Computed values

As measured, CaO2 (I4/mmm) has a formation enthalpy of -157.5 kcal/mol. DFT (PBEsol) predicts that CaO2 (Cmcm) has a ΔH_f of -2.00 eV atom⁻¹.
HSE06 hybrid DFT predicts that Cd2Ge2AsP3 (C2, No. 5) (remark: without LO-TO splitting) has a maximum zone-center phonon frequency (no LO-TO splitting) of 385 1/cm.
DFT (PBEsol) predicts that Mg2Pb4S5Se (Pmm2, No. 25) (remark: doubtful) has a harmonic average of the effective mass of holes over crystal directions of 0.368 m_0.
HSE12s predicts that Ga5N2As2Sb (R3m, No. 160) (+1% biaxial strain parallel to (0001)) has a cell volume per atom of 19.2 A^3/atom.
HSE06 hybrid DFT predicts that ZnAl2GeN4 (Pm, No. 6) (at the lattice parameters of ZnAl2SnN4) has a calculated band gap of 2.44 eV.
HSE06+D3(BJ) gives In2Ga2Se3Te (Cm, No. 8) (+1% biaxial strain parallel to (100)) (remark: without LO-TO splitting) a maximum zone-center phonon frequency (no LO-TO splitting) of 291 1/cm.
PET-OMat-S (machine-learned potential) predicts that Sc6CuP2 (P-62m, No. 189) (remark: without LO-TO splitting) has a maximum zone-center phonon frequency (no LO-TO splitting) of 285 1/cm.
HISS predicts that AlGa3C2O2 (Fmm2, No. 42) has a calculated band gap of 2.40 eV.
DFT (PBEsol) predicts that Cu3In (P6_3/mmc, No. 194) has a DOS within ~0.2 eV of E_F of 0.308 states/eV per atom.
r2SCAN meta-GGA gives Mo8Al3B (P422, No. 89) a calculated band gap of 0.00 eV.
EV93 gives Li2In2STe3 (C2, No. 5) a harmonic average of the effective mass of holes over crystal directions of 0.473 m_0.
Experimentally, GaP (zinc blende, F-43m) has a highest zone-centre phonon of 367.3 cm⁻¹ (300 K, Raman scattering). DFT (PBEsol) gives wurtzite GaP (remark: without LO-TO splitting) a maximum zone-center phonon frequency (no LO-TO splitting) of 366 1/cm.